Simulation summary

| formula | space group | system | method | cell volume per atom [Å^3/atom] | measured |
|---|---|---|---|---|---|
| cubic sodium peroxide (NaO) | Pm3̄m, no. 221 | - | AM05 | 11.5 | NaO (P-62m): volume 12.48 Å³/atom (diffraction) |
| PtPd2Ni5Si8 | Pm | -3% biaxial strain in the (100) plane | PET-OMat-S (machine-learned potential) | 13.0 | - |
| Pb2ZrSnO6 | P4/mmm | at 9 GPa | DFT (PBE) | 13.6 | - |
| rhombohedral Cr₂AlNbSe₆ | R3, no. 146 | - | PET-OMat-S (machine-learned potential) | 20.9 | - |
| orthorhombic ordered Si₀.₂₅Ge₀.₇₅O₂ | Immm, no. 71 | under an applied pressure of 4.5 GPa | PET-OMat-S (machine-learned potential) | 9.1 | - |
| orthorhombic La₂Ni₅Cu₅ | Amm2, no. 38 | (001)-plane biaxial strain: -4.5% | PET-OMat-S (machine-learned potential) | 14.2 | - |
| monoclinic InCu₇O₄ | C2/m, no. 12 | - | MACE-MPA-0 (machine-learned potential) | 14.4 | - |
| monoclinic NiAgCu₂ | P2, no. 3 | (001)-plane biaxial strain: +4.5% | DFT (LDA) | 12.8 | - |